DFT results

Sc2NiP (Amm2, orthorhombic) / PET-OMat-S (machine-learned potential) (remark: without LO-TO splitting) / highest-frequency Γ mode without LO–TO splitting: 324 cm-1
Mo3S3Se2Te (P3m1, trigonal), +1.6% strain along [1-100], no Poisson relaxation / rVV10 (remark: without LO-TO splitting) / highest-frequency Γ mode without LO–TO splitting: 416 cm-1
Cd2SnO4 (Pbam) / DFT-PBEsol (remark: without LO-TO splitting) / highest-frequency Γ mode without LO–TO splitting: 587 cm-1
carborundum (SiC) (Pmm2, orthorhombic) / DFT (r2SCAN) (remark: without LO-TO splitting) / highest-frequency Γ mode without LO–TO splitting: 887 cm-1; vs experiment: SiC (3C (zinc blende), F-43m): highest zone-centre phonon = 797.5 cm⁻¹ (292 K, FTIR reflectance)
Na2La4Ta2S11O (P1, triclinic), at a pressure of 3 GPa / DFT-PBEsol (remark: without LO-TO splitting) / highest-frequency Γ mode without LO–TO splitting: 610 cm-1
TaRuNiAl (F-43m, cubic) / DFT (LDA) (remark: without LO-TO splitting) / highest-frequency Γ mode without LO–TO splitting: 301 cm-1
RbReCl6 (R-3), +0.5% biaxial strain in the (10-10) plane / SevenNet-0 (machine-learned potential) (remark: without LO-TO splitting) / highest-frequency Γ mode without LO–TO splitting: 329 cm-1
In3AlP3Sb (Pmm2) / optB88-vdW (remark: without LO-TO splitting) / highest-frequency Γ mode without LO–TO splitting: 378 cm-1
TiNiCuAl (F-43m, cubic) / DFT-PBEsol (remark: without LO-TO splitting) / highest-frequency Γ mode without LO–TO splitting: 313 cm-1
NbMoPt4 (Pmmm, orthorhombic) / PET-MAD-S 1.6 (machine-learned potential) (remark: without LO-TO splitting) / highest-frequency Γ mode without LO–TO splitting: 208 cm-1
VFeSb (F-43m, cubic), +1.5% uniaxial strain parallel to [001] / DFT-PBEsol (remark: without LO-TO splitting) / highest-frequency Γ mode without LO–TO splitting: 280 cm-1
TaPt (P4/nmm, tetragonal), biaxial ε∥ = -3%, (100) plane / DFT-PBEsol (remark: without LO-TO splitting) / highest-frequency Γ mode without LO–TO splitting: 185 cm-1
MoAgNi2 (I-4m2, tetragonal) / MACE-MPA-0 (machine-learned potential) (remark: without LO-TO splitting) / highest-frequency Γ mode without LO–TO splitting: 222 cm-1
In2Ga2PAs3 (R3m, rhombohedral) / PET-OMAD-S (machine-learned potential) (remark: without LO-TO splitting) / highest-frequency Γ mode without LO–TO splitting: 318 cm-1
Bi2N (I41/amd, tetragonal) / DFT (r2SCAN) (remark: without LO-TO splitting) / highest-frequency Γ mode without LO–TO splitting: 132 cm-1
Ag2Au2SnPbO4 (C2, monoclinic), biaxial ε∥ = +1%, (001) plane / DFT-PBEsol (remark: without LO-TO splitting) / highest-frequency Γ mode without LO–TO splitting: 534 cm-1
InGa2Sn (Fm-3m, cubic) / PET-OMAD-S (machine-learned potential) (remark: without LO-TO splitting) / highest-frequency Γ mode without LO–TO splitting: 103 cm-1
Ge4Si3C (Pm, monoclinic), biaxial ε∥ = -1.2%, (100) plane / DFT (r2SCAN) (remark: without LO-TO splitting) / highest-frequency Γ mode without LO–TO splitting: 600 cm-1
RbNaZnSe2 (I-4m2, tetragonal) / DFT-PBEsol (remark: without LO-TO splitting) / highest-frequency Γ mode without LO–TO splitting: 280 cm-1
dipotassium monoxide (K2O) (P42/mnm, tetragonal) / DFT (r2SCAN) (remark: without LO-TO splitting) / highest-frequency Γ mode without LO–TO splitting: 277 cm-1
Hf2GeN (P63/mmc, hexagonal) / SevenNet-l3i5 (machine-learned potential) (remark: without LO-TO splitting) / highest-frequency Γ mode without LO–TO splitting: 412 cm-1
CdZn2S3 (I-4m2, tetragonal), biaxial ε∥ = -1.5%, (001) plane / DFT-PBEsol (remark: without LO-TO splitting) / highest-frequency Γ mode without LO–TO splitting: 326 cm-1
MgTiTa (P4/nmm, tetragonal) / DFT-PBEsol (remark: without LO-TO splitting) / highest-frequency Γ mode without LO–TO splitting: 275 cm-1
Ca3Nb2O8 (R-3m, rhombohedral) / hybrid DFT (HSE06) (remark: without LO-TO splitting) / highest-frequency Γ mode without LO–TO splitting: 921 cm-1
InBiS2 (R3m, rhombohedral) / PET-OMAD-S (machine-learned potential) (remark: without LO-TO splitting) / highest-frequency Γ mode without LO–TO splitting: 229 cm-1
Cu4AlGaS6 (Cm, monoclinic) / DFT-PBEsol (remark: without LO-TO splitting) / highest-frequency Γ mode without LO–TO splitting: 439 cm-1
RbYRuH6 (F-43m, cubic) / PBE0 (remark: without LO-TO splitting) / highest-frequency Γ mode without LO–TO splitting: 1789 cm-1
CaCuO2 (P4/mmm), -2% uniaxial strain along [100] / SevenNet-0 (machine-learned potential) (remark: without LO-TO splitting) / highest-frequency Γ mode without LO–TO splitting: 611 cm-1; vs experiment: CaCuO2 (infinite-layer, P4/mmm): highest zone-centre phonon = 573 cm⁻¹ (film, 300 K, infrared reflectivity)
Ga3AlP4 (P3m1, trigonal) / DFT (r2SCAN) (remark: without LO-TO splitting) / highest-frequency Γ mode without LO–TO splitting: 451 cm-1
AlW2Mo5 (I4/mmm, tetragonal) / DFT (r2SCAN) (remark: without LO-TO splitting) / highest-frequency Γ mode without LO–TO splitting: 324 cm-1
cubic cesium metatantalate / r2SCAN+D3(BJ)-ATM (remark: without LO-TO splitting) / highest-frequency Γ mode without LO–TO splitting: 433 cm-1
Sn2S3Te (P3m1, trigonal) / DFT (LDA) (remark: without LO-TO splitting) / highest-frequency Γ mode without LO–TO splitting: 327 cm-1